Calculated properties

## tetragonal Hf2Nb2In [I4/mmm, tetragonal]
optB86b-vdW results
average volume per atom: 20 Å³ per atom

## r-boron nitride [R3m, rhombohedral], +0.75% biaxial strain in the (0001) plane
GFN1-xTB (tight binding) results
average volume per atom: 9 Å³ per atom
lab value: unstrained BN (F-43m): volume 5.91 Å³/atom (diffraction)

## hexagonal MnGa2Al6 [P-62m, hexagonal]
MACE-MPA-0 (machine-learned potential) results
average volume per atom: 15 Å³ per atom

## rhombohedral Mg3Zn4O7 [R3m, rhombohedral]
PBEsol results
average volume per atom: 12 Å³ per atom

## δ-AuSn [P63/mmc], +1% uniaxial strain along [0001]
HSE12 results
average volume per atom: 23 Å³ per atom
lab value: unstrained AuSn (P63/mmc): volume 22.35 Å³/atom (diffraction)

## KAlSbH [R3m]
MACE-MPA-0+D3(BJ) (machine-learned potential) results
average volume per atom: 25 Å³ per atom

## Nb2CN [I41/amd]
PBEsol results
average volume per atom: 11 Å³ per atom

## tetragonal BaLaTe2 [P4/mmm, tetragonal]
MACE-MPA-0 (machine-learned potential) results
average volume per atom: 38 Å³ per atom